DFT results

PBE+D3 gives the (0001) dhcp Al surface (space group P6_3/mmc) (11.6 Å film) a computed band gap of 0.0 eV. When bulk Al (Fm-3m) is measured, the band gap is 0 eV (a metal, no gap).

r2SCAN+rVV10 predicts that Bi incorporated on the Sn sublattice (next to 3 S and 3 Se) in Sn2PbSSe2 (space group P3m1) (12.5% Bi) (remark: doubtful: the cells may differ in a second way, such as a distortion that only some of them made, so their differences needn't come from the stated change) has a computed largest Eg near the Fermi energy of 0.248 eV.

PBE+D3(BJ) predicts that Sb2Se3 (space group Pnma) has a volume per atom of 26 Å3/atom. When it is measured, the volume is 26.92 Å³/atom (diffraction).

DFT (PBE) predicts that the (001) rutile SnO2 surface (space group P4_2/mnm) (9.7 Å film) has a ⟨dNN⟩ of 2.025 Å, a height difference between the highest and lowest nuclei in the film of 8.359 Å and a shortest interatomic distance of 1.987 Å.